| Formula | Space group | Case | Functional | Result | observed |
|---|---|---|---|---|---|
| Si | C2/m | +2.4% [100] uniaxial strain | PET-MAD-S 1.6 (machine-learned potential) | minimum optical phonon frequency ω_min at the Γ point (imaginary modes negative) 115.7 cm⁻¹ | - |
| ZrSiGe2 | P3m1 | - | DFT-PBE | minimum optical phonon frequency ω_min at the Γ point (imaginary modes negative) 34.66 cm⁻¹ | - |
| Sc2Ge2Te5 | P-3m1 | - | r²SCAN+rVV10 | minimum optical phonon frequency ω_min at the Γ point (imaginary modes negative) -28.95 cm⁻¹ | - |
| HfZrSe4 | - | sheet, +3% biaxial strain in its plane | PET-MAD-S 1.6 (machine-learned potential) | minimum optical phonon frequency ω_min at the Γ point (imaginary modes negative) 51.90 cm⁻¹ | - |
| ordered Sn0.5Si0.5S2 | I-4 | - | DFT-PBEsol | minimum optical phonon frequency ω_min at the Γ point (imaginary modes negative) 87.75 cm⁻¹ | - |
| MgZnSc4O8 | F-43m | - | MACE-MPA-0 (machine-learned potential) | minimum optical phonon frequency ω_min at the Γ point (imaginary modes negative) 114.6 cm⁻¹ | - |
| B2NP | Cmm2 | external pressure of 1.5 GPa | PET-OMAD-S+D3(BJ) (machine-learned potential) | minimum optical phonon frequency ω_min at the Γ point (imaginary modes negative) -71.44 cm⁻¹ | - |
| ZrN | P6_3/mmc | biaxially strained by -3% in the (0001) plane | PET-OMAD-S (machine-learned potential) | minimum optical phonon frequency ω_min at the Γ point (imaginary modes negative) 184.8 cm⁻¹ | - |
| PbSi4C3Ge2 | P3m1 | - | MACE-MPA-0 (machine-learned potential) | minimum optical phonon frequency ω_min at the Γ point (imaginary modes negative) 16.49 cm⁻¹ | - |
| ordered Sc0.8In0.2N | R-3m | - | DFT-PBEsol | minimum optical phonon frequency ω_min at the Γ point (imaginary modes negative) 99.99 cm⁻¹; mean electronic dielectric constant ε_∞ 10.47; directionally averaged long-wavelength refractive index 3.235 | - |
| ordered Ba0.5Sr0.5Mg2As2 | P-3m1 | - | DFT-PBE | minimum optical phonon frequency ω_min at the Γ point (imaginary modes negative) 56.46 cm⁻¹ | - |
| SrIrCd4 | Pmma | - | PET-MAD-S 1.6 (machine-learned potential) | minimum optical phonon frequency ω_min at the Γ point (imaginary modes negative) 31.48 cm⁻¹ | - |
| ordered Ba0.25Ca0.75O | C2/m | - | MACE-MPA-0 (machine-learned potential) | minimum optical phonon frequency ω_min at the Γ point (imaginary modes negative) 97.53 cm⁻¹ | - |
| rhombohedral Bi2Se3 | R-3m | at 3 GPa | MACE-MPA-0+D3(BJ) (machine-learned potential) | minimum optical phonon frequency ω_min at the Γ point (imaginary modes negative) 50.14 cm⁻¹ | - |
| 2H-Ag | - | (10-10)-plane biaxial strain: +2.4%, cell clamped out of plane | PET-OMat-S (machine-learned potential) | minimum optical phonon frequency ω_min at the Γ point (imaginary modes negative) 57.15 cm⁻¹ | - |
| ordered PbTe0.5S0.5 | P-4m2 | - | BLYP | minimum optical phonon frequency ω_min at the Γ point (imaginary modes negative) 26.49 cm⁻¹ | - |
| CoPd2Pt | Cm | - | EAM (force field) | minimum optical phonon frequency ω_min at the Γ point (imaginary modes negative) 96.26 cm⁻¹ | - |
| pyrite-type GeO2 | - | - | DFT-PBE | minimum optical phonon frequency ω_min at the Γ point (imaginary modes negative) 172.0 cm⁻¹ | - |
| ordered Na0.5Li0.5IrO2 | P2/m | - | MACE-MPA-0 (machine-learned potential) | minimum optical phonon frequency ω_min at the Γ point (imaginary modes negative) 72.22 cm⁻¹ | - |
| SnO2 | P63mc | - | PBE+D3(BJ) | minimum optical phonon frequency ω_min at the Γ point (imaginary modes negative) 44.94 cm⁻¹; mean electronic dielectric constant ε_∞ 4.223 | SnO2 (P42/mnm): electronic permittivity 4.05 (average over crystal directions) |
| ordered GaAs0.875P0.125 | P3m1 | - | PET-MAD-S 1.6+D3(BJ) (machine-learned potential) | minimum optical phonon frequency ω_min at the Γ point (imaginary modes negative) 30.48 cm⁻¹ | - |
| CaPbTi2O6 | I4mm | - | MACE-MPA-0 (machine-learned potential) | minimum optical phonon frequency ω_min at the Γ point (imaginary modes negative) -50.29 cm⁻¹ | - |
| Ba4Zr3SnO12 | P4/mmm | - | rigid-ion Morse (force field) | minimum optical phonon frequency ω_min at the Γ point (imaginary modes negative) 64.60 cm⁻¹ | - |
| Cu2Al3 | P-3m1 | biaxially strained by -1.6% in the (0001) plane | DFT-r2SCAN | minimum optical phonon frequency ω_min at the Γ point (imaginary modes negative) 143.5 cm⁻¹ | - |